| crystal | space group | case | measured | functional | cell volume per atom [A^3/atom] |
|---|---|---|---|---|---|
| L12 TiCo3 | Pm-3m | - | volume = 11.38 Å³/atom (diffraction) | DFT-PBEsol | 11.1 |
| hexagonal ZrFe6Ge6 | P6/mmm, hexagonal | biaxially strained by +1.2% in the (11-20) plane | unstrained ZrFe6Ge6 (P6/mmm): volume = 13.59 Å³/atom (diffraction) | DFT-PBEsol | 13.2 |
| tetragonal CaPbZrNbO6 | P4mm, tetragonal | under an applied pressure of 5 GPa | - | DFT-r2SCAN | 13.4 |
| trigonal GaVC2 | P3m1, trigonal | - | - | PET-OMat-S (machine-learned potential) | 12.2 |
| cubic Ba2RuTaO6 | Fm-3m, cubic | - | - | DFT-PBEsol | 13.0 |
| ZrSi5C6 | P3m1 | - | - | PET-OMAD-S (machine-learned potential) | 11.3 |
| rhombohedral ZrMoN2 | R-3m, rhombohedral | under an applied pressure of 10 GPa | - | DFT-r2SCAN | 10.7 |
| K2AgLuCl6 | Fm-3m | at 2 GPa | - | DFT-PBE | 28.0 |
| cubic dicobalt phosphide | Fm-3m, cubic | biaxially strained by +2.25% in the (001) plane | unstrained Co2P (Pnma): volume = 10.92 Å³/atom (diffraction) | PET-OMat-S (machine-learned potential) | 11.8 |
| orthorhombic hafnium monosilicide | Cmmm, orthorhombic | optimized from a Cmmm geometry | HfSi (Pnma): volume = 16.97 Å³/atom (diffraction) | PET-MAD-S 1.6 (machine-learned potential) | 17.5 |
| GaAl2As3 | I-4m2 | - | - | PBE+D3(BJ) | 22.9 |
| Cd3ZnS3Se | Pm | +1.5% uniaxial strain along [010] | - | PET-MAD-S 1.6 (machine-learned potential) | 24.7 |